At the PBEsol on HSE06 bands+SOC level, delafossite AgAlO2 (R-3m) (+0.75% biaxial strain in the (10-10) plane) shows an electron mobility averaged over all directions at 300 K of 108.4 cm²/(V s), an average electron mobility in the strained plane at 300 K of 130.7 cm²/(V s), an electron drift mobility at 300 K, perpendicular to the strain plane of 63.76 cm²/(V s), a μh (300 K, directional average) of 14.72 cm²/(V s), an average μh in the strain plane at 300 K of 13.08 cm²/(V s) and a hole drift mobility perpendicular to the plane of strain (T = 300 K) of 18.00 cm²/(V s).
At the PBEsol on HSE06 bands+SOC level, YScIn2N4 (P4mm) (-2% uniaxial strain along [001]) (remark: doubtful) shows an electron mobility averaged over all directions at 300 K of 116.2 cm²/(V s), a mean transverse electron mobility (⊥ to the loading axis, 300 K) of 174.3 cm²/(V s) and a hole mobility along the stress direction at 300 K of 98.20 cm²/(V s).
At the PBEsol on HSE06 bands+SOC level, rhombohedral Al4C3 (R-3m) (-3% biaxial strain in the (10-10) plane) shows an electron mobility averaged over all directions at 300 K of 158.9 cm²/(V s), an average electron mobility in the strained plane at 300 K of 95.56 cm²/(V s), an electron drift mobility at 300 K, perpendicular to the strain plane of 285.7 cm²/(V s), a μh (300 K, directional average) of 57.95 cm²/(V s), an average μh in the strain plane at 300 K of 79.97 cm²/(V s) and a hole drift mobility perpendicular to the plane of strain (T = 300 K) of 13.90 cm²/(V s).
At the PBEsol on HSE06 bands+SOC level, BaSrSi (F-43m) shows an electron mobility averaged over all directions at 300 K of 19.17 cm²/(V s) and a μh (300 K, directional average) of 25.34 cm²/(V s).
At the PBEsol on HSE06 bands+SOC level, InGaAl2N4 (R3m) shows an electron mobility averaged over all directions at 300 K of 807.5 cm²/(V s), an ab-plane electron mobility μe at T = 300 K of 755.0 cm²/(V s), an electron mobility along the c axis at 300 K of 912.5 cm²/(V s), a μh (300 K, directional average) of 23.05 cm²/(V s), a hole mobility perpendicular to the c axis at 300 K of 34.55 cm²/(V s) and a 300 K hole mobility along the crystallographic c axis of 0.060 cm²/(V s).
According to PBEsol on HSE06 bands+SOC, Ca2CdO3 (P-3m1) has an electron mobility averaged over all directions at 300 K of 131.1 cm²/(V s), an ab-plane electron mobility μe at T = 300 K of 131.6 cm²/(V s) and an electron mobility along the c axis at 300 K of 130.1 cm²/(V s).
According to PBEsol on HSE06 bands+SOC, Al2S3 (P3m1) has an electron mobility averaged over all directions at 300 K of 95.52 cm²/(V s), an ab-plane electron mobility μe at T = 300 K of 113.0 cm²/(V s) and an electron mobility along the c axis at 300 K of 60.56 cm²/(V s).
At the PBEsol on HSE06 bands+SOC level, GaAl2PAs2 (I-4m2) (+2.4% biaxial strain in the (001) plane) shows an electron mobility averaged over all directions at 300 K of 456.7 cm²/(V s), an average electron mobility in the strained plane at 300 K of 584.8 cm²/(V s), an electron drift mobility at 300 K, perpendicular to the strain plane of 200.5 cm²/(V s), a μh (300 K, directional average) of 363.7 cm²/(V s), an average μh in the strain plane at 300 K of 296.1 cm²/(V s) and a hole drift mobility perpendicular to the plane of strain (T = 300 K) of 499.0 cm²/(V s).
According to PBEsol on HSE06 bands+SOC, Na2PH (I4mm) has an electron mobility averaged over all directions at 300 K of 98.03 cm²/(V s), an ab-plane electron mobility μe at T = 300 K of 113.2 cm²/(V s) and an electron mobility along the c axis at 300 K of 67.79 cm²/(V s).
According to PBEsol on HSE06 bands+SOC, β-BeO has an electron mobility averaged over all directions at 300 K of 440.5 cm²/(V s), an ab-plane electron mobility μe at T = 300 K of 415.1 cm²/(V s) and an electron mobility along the c axis at 300 K of 491.2 cm²/(V s).
At the PBEsol on HSE06 bands+SOC level, ZnSiN2 (P3m1) (at 6 GPa) shows an electron mobility averaged over all directions at 300 K of 502.3 cm²/(V s), an ab-plane electron mobility μe at T = 300 K of 532.1 cm²/(V s), an electron mobility along the c axis at 300 K of 442.9 cm²/(V s), a μh (300 K, directional average) of 33.09 cm²/(V s), a hole mobility perpendicular to the c axis at 300 K of 42.97 cm²/(V s) and a 300 K hole mobility along the crystallographic c axis of 13.32 cm²/(V s).
According to PBEsol on HSE06 bands+SOC, P (Amm2) (-2% biaxial strain in the (001) plane) has an electron mobility averaged over all directions at 300 K of 186.7 cm²/(V s), an average electron mobility in the strained plane at 300 K of 195.8 cm²/(V s), an electron drift mobility at 300 K, perpendicular to the strain plane of 168.3 cm²/(V s), a μh (300 K, directional average) of 135.2 cm²/(V s), an average μh in the strain plane at 300 K of 110.6 cm²/(V s) and a hole drift mobility perpendicular to the plane of strain (T = 300 K) of 184.6 cm²/(V s). In experiments on unstrained P (Cmce), the electron mobility is 220 cm²/(V s) (polycrystal, 295 K, Hall mobility, Hall effect). In experiments on unstrained P (black, Cmce), the hole mobility is 400 cm²/(V s) (polycrystal, 300 K, Hall mobility).